PBEsol predicts that cubic perovskite SrCsF₃ has a theoretical density of 4.340 g/cm3, an average nearest-neighbour interatomic distance of 2.564 Å, an a-axis lattice constant of 4.735 Å and a mean Sr-site bond distance (CN = 6) of 2.368 Å. In the lab, it shows a = 4.75 Å.

PBE predicts that NbTa₅N₆ (R3) has a mean atomic volume of 13 Å³/atom.

PW91 gives face-centered cubic Rh a DOS near E_F (about ±0.2 eV) of 1.366 states/eV per atom and an average band velocity magnitude at E_F of 5.872 10⁵ m/s.

LAK predicts that LuYF₆ (P2/m) has a calculated E_g^dir of 7.893 eV.

r2SCAN+D3(BJ) gives 2H-SnS2 (P-3m1) (+1.5% shear strain between [11-20] and [1-100]) an E_strain of 0.806 meV/atom and a τ of 0.754 GPa.

PBEsol predicts that ordered AlP₀.₅As₀.₅ (R3m) (+3% axial strain in the [0001] direction) has an avg. transverse strain ε_T of -0.606 %.

optB86b-vdW predicts that tetragonal perovskite TiBaO₃ has a calculated VBM–CBM gap of 1.8 eV. As measured, it has a band gap of 3.25 eV.

PBEsol gives quartz (SiO₂) (P3₂21) (+1% axial strain in the [0001] direction) a calculated E_g^dir of 5.971 eV. When unstrained SiO2 (P42/mnm) is measured, the optical gap is 8.75 eV (single crystal, 290 K, optical absorption threshold).

HSE06@PBE gives Ga₂CS (P3m1) (+3% equibiaxial strain in (0001)) a calculated VBM–CBM gap of 1.6 eV.

PET-OMat-S+D3(BJ) (machine-learned potential) predicts that HgCd₂S₃ (I4̄m2) (+1% equibiaxial strain in (001)) has an E_strain of 0.666 meV/atom and a direction-averaged in-plane stress σ_ip (positive for tension) of 0.411 GPa.

Stillinger-Weber (force field) predicts that ordered Cd₀.₇₅Hg₀.₂₅Te (Cm) (-1% equibiaxial strain in (010)) has an E_strain of 1.590 meV/atom and a direction-averaged in-plane stress σ_ip (positive for tension) of -0.744 GPa.

vdW-DF gives ordered SnS₁.₅Se₀.₅ (Imm2) (+1.2% axial strain in the [100] direction) (remark: doubtful) a reciprocal of the direction-averaged inverse hole effective mass of 1.008 m0.